DFT results

According to PBE+D3(BJ), ReSSe [P-6m2] has a density of 9.256 g/cm³, a mean distance to the nearest neighbour of 2.450 Å, a lattice constant a of 3.146 Å and a mean distance from the Re site to its 6 nearest neighbours of 2.468 Å.
At the GGA-PBEsol level, monoclinic Co3Fe5 [C2/m] (+1.2% (001) biaxial strain) shows a volume of 11.1 Å³ per atom.
At the GGA-PBEsol level, trigonal FeNi2O3 [P-3m1] (+1.6% (10-10) biaxial strain) (remark: not the ground state) shows a volume of 9.2 Å³ per atom.
At the r²SCAN level, hexagonal Al5Mo [P6_322] (+2% strain along the [0001] axis, no transverse cell relaxation) shows a density of states within about 0.4 eV of the Fermi level of 0.189 states/eV per atom, an energy relative to the unstrained cell of 5.450 meV/atom and a uniaxial stress, positive in tension of 5.610 GPa.
At the r²SCAN level, tetragonal niobium phosphide [I4_1md] shows a bulk modulus of 194 GPa. Experimentally, NbP (I41md) has a bulk modulus of 207 GPa (synchrotron XRD in a diamond anvil cell).
At the LDA level, cubic InN4Sc3 [Pm-3m] (5 GPa) shows a volume of 11.0 Å³ per atom.
According to r²SCAN, orthorhombic AgAu2Sn [Pmm2] (uniaxial [010] strain of +1.2%) has a density of states within about 0.2 eV of the Fermi level of 0.278 states/eV per atom.
According to GFN1-xTB (tight binding), Al2Ga2P3As [Pm] has a volume of 22.0 Å³ per atom.